Computed values

According to HSE06@PBE, the (110) surface of rock-salt RbH [Fm-3m] (16.8 Å film) has a computed band-gap energy of 3.1 eV. As measured, bulk RbH (Fm-3m) has a band gap of 4.91 eV (powder, optical transmission).
At the r²SCAN level, the (110) surface of ZrSSe [Imma] (5.3 Å film) shows a valence band maximum below the vacuum level of 6.0 eV.
According to GGA-PBEsol, a (001) surface slab of IrO2 (around 10 angstroms thick, outermost iridium swapped out for germanium) (remark: doubtful) has an average nearest-neighbor distance of 1.878 Å and a distance from a substituted site to the nearest host atom in the film of 1.818 Å.
At the PBE+D3(BJ) level, a neutral S-site vacancy (V_S) (next to 3 In) in GaIn3S2Se2 [P3m1, trigonal] (32-atom host supercell, chemical potentials taken from the elemental phases) shows a formation energy of 2.5 eV.
According to revPBE, the NiSeTe (11-20) surface [P3m1, trigonal] (9.3 Å thick layer) has a computed band-gap energy of 0.0 eV.
According to TASK, In substituting for Si in willemite-II Si3N4 [I-43d] (16.7% In) has a net spin magnetic moment per cell of 1 Bohr magnetons and a maximum local spin moment of 0.079 Bohr magnetons.
According to GGA-PBEsol, the K2NiF4-type Ba2O4Sn (001) surface (13.3 Å thick layer) has a surface energy σ of 0.5 J/m².
According to GGA-PBE, MgO3Si [C2/m, monoclinic] has a shortest interatomic distance of 1.630 Å.
According to GGA-PBE, N substituting for C (next to 3 Mo and 3 Ti) in TiMo3Al2C2 [P3m1] (1 in 8) (remark: doubtful: it includes the strain energy of another functional's geometry) has an energy of substitution of -1.3 eV.
At the PBEsol+D3(BJ) level, α-LiAlO2 [R-3m] shows a computed band-gap energy of 6.0 eV.
According to GGA-PBEsol, the (11-20) surface of Al2AsSb [P3m1] (6.3 Å film) has an E_vac − E_CBM of 4.6 eV.
At the GGA-PBEsol level, the GeO4Zr (100) surface [I-4m2, tetragonal] (3.8 Å thick layer) shows a valence band maximum below the vacuum level of 7.8 eV.
At the HSE06@PBE level, the (010) surface of MgSn2O3 [P21/m] (6.0 Å film) shows a valence band maximum below the vacuum level of 5.3 eV.
According to GGA-PBEsol, Na2S3 [Cmc2_1, orthorhombic] has a direction-averaged hole mass m_h (harmonic mean) of 1.352 m₀.
According to GGA-PBEsol, the AsPSiZn (010) surface [Cc, monoclinic] (3.9 Å thick layer) has a surface energy σ of 0.7 J/m².
According to LAK, a neutral Si antisite on the Ge site (Si_Ge) (site 4 of 5) in GeSi [Imm2, orthorhombic] (50-atom host supercell, Ge-rich regime) (remark: doubtful: it includes the strain energy of another functional's geometry) has a formation energy of -0.1 eV.
According to rev-vdW-DF2, an ultrathin sheet of B2CTe [R3m, rhombohedral] (2 layers thick) has a cleaving energy of 0.6 J/m².
At the GGA-PBEsol level, a (11-20) surface slab of AlBN2 (film thickness ~7 Å, plane indexed on the ordered lattice, Sc replacing the outermost Al atoms) shows an average nearest-neighbor distance of 1.616 Å, a thickness d from the bottommost to the topmost atom of 6.450 Å and a distance from a substituted site to the nearest host atom in the film of 1.981 Å.
According to MACE-MPA-0 (machine-learned potential), the (10-10) surface of dhcp Pd [P63/mmc] (4.7 Å film) has a surface energy σ of 1.4 J/m². Experimentally, Pd (fcc, Fm-3m) has a mean surface energy of 2.1 J/m².
At the r²SCAN level, a Hg-for-Al substitution (Hg_Al) in C54 Al2Ru (on 1 of 16 sublattice sites) shows an energy of substitution of 3.0 eV.
According to LDA, an ultrathin sheet of NiSe [P4/nmm, tetragonal] (1 ML) (remark: doubtful) has a density of electronic states g(E) within roughly 0.2 eV on either side of the Fermi level of 1.401 states/eV per atom.
According to r²SCAN, Sr4Mg2P3Cl3 [C2/m] (remark: doubtful: the gap is so narrow that the bands may be inverted) has a direction-averaged hole mass m_h (harmonic mean) of 0.708 m₀.
According to GGA-PBEsol, a (100) film of InBi (about 7 Å thick, with P for the outermost Bi) has a valence band maximum below the vacuum level of 4.5 eV.
At the GGA-PBEsol level, the Al2CoIr (110) surface [P4/mmm, tetragonal] (8.3 Å thick layer) shows a surface energy σ of 2.3 J/m².